DFT results

Q: What does r2SCAN meta-GGA give for CrNiSi₂ (P4/mmm)?
A: The ΔEf is -0.21 eV atom⁻¹.

Task: estimate the r2SCAN meta-GGA result for YSc₂Ge (P2₁/c).
Answer: ΔEf -0.61 eV atom⁻¹

Q: What does r²SCAN+rVV10 give for Sc₂SbS₅ (C2)?
A: The ΔEf is -1.44 eV atom⁻¹.

Task: estimate the r²SCAN+rVV10 result for ZrSnW₃N₆ (P3̄).
Answer: ΔEf -0.77 eV atom⁻¹

Q: What does r²SCAN+rVV10 give for Cu₄SnTe₄ (C2/m)?
A: The ΔEf is -0.09 eV atom⁻¹.

Task: estimate the r2SCAN meta-GGA result for BaHfTe₂ (Pm).
Answer: ΔEf -1.42 eV atom⁻¹

Q: What does DFT (PBEsol) give for CaSn₃ (Pm3̄m)?
A: The ΔEf is -0.45 eV atom⁻¹.
Experimentally, it has a formation enthalpy of -180 kJ/mol (give or take 0.044, at 298 K).

Q: What does r²SCAN+U give for La2NiO5 (P21)?
A: The ΔEf is -2.70 eV atom⁻¹.

Task: estimate the r2SCAN meta-GGA result for TiNi (P2/m) (spin-restricted).
Answer: ΔEf -0.36 eV atom⁻¹
In the lab, TiNi (CsCl type, Pm-3m) shows a formation enthalpy of -15.9 kcal/mol, or -0.345 eV/atom (298 K).

Q: What does r2SCAN meta-GGA give for TaFe2Rh (P4/nmm)?
A: The ΔEf is -0.22 eV atom⁻¹.

Q: What does r2SCAN meta-GGA give for Ni₃Ga₂Ge (P6/mmm)?
A: The ΔEf is -0.37 eV atom⁻¹.

Task: estimate the r2SCAN meta-GGA result for Y₂MgCo₅Ni₄ (Cm).
Answer: ΔEf -0.17 eV atom⁻¹